Q: What does MS-B86bl give for Zr₃Sc₅Pb₈ (Cm)?
A: The theoretical band gap is 0.0 eV.

Q: What does HSE06 give for BaSrIn2P2 (Imma)?
A: The theoretical band gap is 0.0 eV.

Task: estimate the HSE06 result for the (112̄0) ordered Mg₀.₅Hg₀.₂₅Zn₀.₂₅Te surface (P3m1) (9.0 Å thick film).
Answer: theoretical band gap 2.4 eV

Task: estimate the HSE06+D3 result for a sheet of diantimony trisulfide (Sb₂S₃) (P2₁/c) (1 ML).
Answer: theoretical band gap 2.9 eV
When bulk Sb2S3 (orthorhombic) is measured, the band gap is 1.7 eV (0 K, approximate).

Task: estimate the MS0 result for the (112̄0) NaICl₂ surface (P6₃/mmc) (10.9 Å thick film).
Answer: theoretical band gap 2.2 eV

Q: What does B1WC give for Cd₅ZnS₄TeSe (Pm)?
A: The theoretical band gap is 1.2 eV.

Q: What does HSE06 give for Nb2V3Al (P63/mmc)?
A: The theoretical band gap is 0.0 eV.

Q: What does HSEsol give for Ti₄SiC₂ (Cmcm)?
A: The theoretical band gap is 0.0 eV.

Task: estimate the r2SCAN+D3(BJ) result for a sheet of GaSF (P3m1) (4 layers).
Answer: theoretical band gap 0.0 eV

Task: estimate the HSE03 result for the (001) AlSiP₃ surface (Pnma) (9.1 Å thick film).
Answer: theoretical band gap 0.6 eV

Q: What does HSE06 give for Ag₁₂AlGa₅ (P6̄2m)?
A: The theoretical band gap is 0.0 eV.

Q: What does PBEsol give for B2 ScAg?
A: The theoretical band gap is 0.0 eV.

Q: What does HSE12s give for the (100) YIrSi₃ surface (I4mm) (8.3 Å thick film)?
A: The theoretical band gap is 0.0 eV.

Task: estimate the MS0 result for Ba₂SrInGaSn₂ (P1).
Answer: theoretical band gap 0.0 eV

Q: What does HSE06 give for TaMo₂MnRu₂ (I4/mmm)?
A: The theoretical band gap is 0.0 eV.

Q: What does HSE06 give for the (110) WCoPt surface (Imm2) (10.9 Å thick film)?
A: The theoretical band gap is 0.0 eV.

Q: What does PBEsol give for the (10-10) surface of La6IrSn2 (P-62m) (22.0 Å film)?
A: The theoretical band gap is 0.0 eV.

Q: What does HSE06 give for the (100) surface of W2RuNi (I4/mmm) (5.7 Å film)?
A: The theoretical band gap is 0.0 eV.

Q: What does HSE12 give for the (112̄0) TiVMo₂N₄ surface (P6̄m2) (5.6 Å thick film) (remark: doubtful)?
A: The theoretical band gap is 0.3 eV.

Task: estimate the HSE06 result for the (311) fluorite-type PtSn₂ surface (Fm3̄m) (9.7 Å thick film).
Answer: theoretical band gap 0.0 eV

Q: What does HSE06 give for the (110) Mg₂La₃Ag surface (P4/mmm) (11.0 Å thick film)?
A: The theoretical band gap is 0.0 eV.

Task: estimate the rev-vdW-DF2 result for Ni₆CuAgSnPb₁₁ (Pm).
Answer: theoretical band gap 0.0 eV

Q: What does HSE06 give for the (001) Ta₅NbW₆ surface (Immm) (6.8 Å thick film)?
A: The theoretical band gap is 0.0 eV.

Task: estimate the HSE06 result for CePd2Al7In (Cm).
Answer: theoretical band gap 0.0 eV

Q: What does LDA give for ScSbS₃ (C2/m)?
A: The theoretical band gap is 0.4 eV.

Q: What does HSE06 give for the (112̄0) ordered GaP₀.₅As₀.₅ surface (R3̄m) (9.8 Å thick film)?
A: The theoretical band gap is 1.3 eV.
In the lab, bulk GaP0.5As0.5 (alloy, F-43m) shows a band gap of 2.0 eV (300 K).

Q: What does r2SCAN give for the (101̄0) Fe₃Al₂Si surface (P6₃/mmc) (12.4 Å thick film)?
A: The theoretical band gap is 0.0 eV.

Task: estimate the HISS result for the (112̄0) BeCdSSe surface (P3m1) (9.5 Å thick film).
Answer: theoretical band gap 3.1 eV

Q: What does r2SCAN give for yttrium monosilicide (YSi) (P2₁/m)?
A: The theoretical band gap is 0.0 eV.
Measurements on YSi (Cmcm) find a band gap of 0 eV (metallic, no gap).

Task: estimate the HSE06 result for the (101̄0) MgVN₂ surface (R3̄m) (6.7 Å thick film).
Answer: theoretical band gap 0.7 eV

Task: estimate the PBEsol result for the (110) facet of zirconium(IV) oxide (ZrO₂) (C2/m) (9.0 Å thick film).
Answer: theoretical band gap 4.1 eV
In the lab, ZrO2 (phase not stated) shows a band gap of 5.8 eV (gate oxide).

Task: estimate the HSE06 result for the (010) FrZnI₃ surface (Cmc2₁) (7.4 Å thick film).
Answer: theoretical band gap 4.3 eV